tetragonal Pd2TiZrSi2 (I-4, No. 82) by PET-OMat-S (machine-learned potential) => shear modulus (Hill average) 24.97 GPa, Young's modulus (Hill average) 70.13 GPa, highest zone-centre vibration of the computed cell 293.4 cm⁻¹, energy relative to the P-4m2 order with 100% unlike pairs 420.3 meV/atom, Poisson's ratio (Hill average) 0.404, longitudinal speed of sound in a polycrystal 5.040 km/s
InS (Pnnm), +0.5% uniaxial strain along [001] by PBEsol+D3(BJ) => calculated smallest direct gap 1.726 eV; vs lab value: unstrained InS (orthorhombic, Pnnm): smallest direct gap 2.58 eV (single crystal, 10 K, optical absorption)
CaCu (Pm-3m) by hybrid DFT (HSE06) => volume 23.5 Å³/atom
trigonal nickel perrhenate (NiRe2O8) (P-3, No. 147), parallel (FM) spin order by r2SCAN+rVV10 => largest spin moment on one atom 1.694 μB
triclinic C4H5NO4Se (P-1, No. 2), uniaxially strained by +2.4% along [010], zero transverse strain by DD-PBE0 => calculated band gap 5.70 eV
triclinic Os2Sb2TeS (P-1, No. 2), uniaxially strained by -3.6% along [010], zero transverse strain by DFT (r2SCAN) => hole mass (harmonic mean over directions) 0.607 m_e, energy relative to the unstrained cell 23.02 meV/atom, uniaxial stress, positive in tension -10.20 GPa
monoclinic SnTa2O6 (C2/c, No. 15) by DFT (r2SCAN) (remark: doubtful) => mean electron effective mass 1.66 m_e
trigonal CoRuSrO6 (P-31m, No. 162) by DFT (LDA) (remark: doubtful: it includes the strain energy of another functional's geometry) => formation energy -1.76 eV/atom